At the HSE06 level, LiLaCdTeO6 (space group R3, no. 146) shows a computed direct band gap of 4.36 eV and a computed energy gap including spin-orbit interaction of 4.26 eV. At the HSE06 level, MgPdW2O8 (space group P42/mmc, no. 131) shows a computed direct band gap of 3.81 eV and a computed energy gap including spin-orbit interaction of 3.77 eV. At the r2SCAN+U level, Y2NiSiO6 (space group P21/c, no. 14) shows a computed direct band gap of 3.42 eV. At the HSE06 level, Si3PCl (space group P21/m, no. 11) shows a computed direct band gap of 1.84 eV. At the HSE06+D3 level, MnWO4(SeO3) (space group P21/c) shows a computed direct band gap of 2.82 eV and a theoretical density of 6.07 g/cc. According to HSE06, calcite-type strontium carbonate has a computed direct band gap of 6.69 eV and a computed energy gap including spin-orbit interaction of 6.56 eV. At the HSE06 level, NaAgSe (space group P4/nmm, no. 129) shows a computed direct band gap of 0.94 eV. When Al2SiO5 (Pnnm) is measured, the band gap is 9.2 eV (andalusite, 300 K, normal-incidence specular reflectance) and the density is 3.2 g/cm³ (andalusite, approximate). According to HSE06, andalusite (Al2SiO5) has a computed direct band gap of 6.86 eV, a theoretical density of 3.15 g/cc and a signed distance to the hull of all other phases (positive above) of -3 meV atom⁻¹. At the r2SCAN+rVV10 level, HfZrSnO6 (space group P-1, no. 2) shows a computed direct band gap of 2.99 eV. According to r2SCAN+rVV10, RuPoBr6 (space group P1, no. 1) has a computed direct band gap of 0.40 eV. At the r2SCAN+rVV10 level, Sc2Ge2Te5 (space group C2/m, no. 12) shows a computed direct band gap of 0.95 eV. According to HSE06, YAu2O4 (space group C2/c, no. 15) has a computed direct band gap of 1.96 eV. At the HSE06 level, AgIn2AsS2 (space group I-4m2, no. 119) shows a computed direct band gap of 0.80 eV. According to r2SCAN+U, Na2CrReO6 (space group P21/c, no. 14) has a computed direct band gap of 1.16 eV. According to r²SCAN, YNbF6 (space group P-1, no. 2) has a computed direct band gap of 0.70 eV. According to HSE06, ordered Cd0.2Zn0.8Te (space group I-4, no. 82) has a computed direct band gap of 2.06 eV. At the r²SCAN level, Mn3ScO6 (space group P1) shows a computed direct band gap of 0.78 eV. According to HSE06, CsBiMn4Te3 (space group Amm2, no. 38) has a computed direct band gap of 1.72 eV and a computed energy gap including spin-orbit interaction of 1.62 eV. At the r2SCAN+rVV10 level, Tl2MgSnTe4 (space group P4/nbm) shows a computed direct band gap of 0.75 eV. According to HSE06, Be2CON2 (space group Pmc21) has a computed direct band gap of 3.38 eV. At the HSE06 level, Na3ZnSn(PO4)3 (space group Cc) shows a computed direct band gap of 4.93 eV, a computed energy gap including spin-orbit interaction of 4.89 eV, a theoretical density of 3.52 g/cc and a signed distance to the hull of all other phases (positive above) of 35 meV atom⁻¹. At the HSE06 level, Sc2Zr4O8Se2S (space group P63/mmc, no. 194) shows a computed direct band gap of 2.08 eV and a computed energy gap including spin-orbit interaction of 1.74 eV. According to HSEsol, CsGaSe2-mC16 (space group C2/c) has a computed direct band gap of 3.55 eV, a theoretical density of 4.46 g/cc and a signed distance to the hull of all other phases (positive above) of 18 meV atom⁻¹. At the HSE06 level, Cs9MgAs8Cl7 (space group P-42m, no. 111) shows a computed direct band gap of 1.86 eV and a computed energy gap including spin-orbit interaction of 1.85 eV. At the HSE06 level, Zn2GaSbN4 (space group I-4, no. 82) shows a computed direct band gap of 1.81 eV. In experiments on Mg0.25Zn0.75S (alloy, P63mc), the band gap is 3.95 eV (film, 300 K, optical transmission). At the HSE06 level, ordered Mg0.25Zn0.75S (space group R-3, no. 148) shows a computed direct band gap of 2.64 eV. At the HSE06 level, RbSrSi2NH6F22 (space group P1, no. 1) shows a computed direct band gap of 6.81 eV. At the r²SCAN level, Zn2WO5 (space group C2/c) shows a computed direct band gap of 3.36 eV. At the r²SCAN level, Sr4CoFeN4 (space group Pnma, no. 62) shows a computed direct band gap of 0.77 eV. At the r2SCANh level, CoFeO3 (space group R3c, no. 161) shows a computed direct band gap of 2.74 eV and a theoretical density of 5.89 g/cc. At the r2SCAN0 level, Li2MgCl4 (space group Imma, no. 74) shows a computed direct band gap of 8.11 eV, a theoretical density of 2.14 g/cc and a signed distance to the hull of all other phases (positive above) of -4 meV atom⁻¹. As measured, SrCu2O2 (I41/amd) has a band gap of 3.3 eV (tetragonal, direct) and a density of 5.51 g/cm³ (single crystal, direct density measurement). At the r2SCANh level, SrCu2O2 (space group I41/amd, no. 141) shows a computed direct band gap of 2.91 eV, a theoretical density of 5.63 g/cc and a signed distance to the hull of all other phases (positive above) of 18 meV atom⁻¹.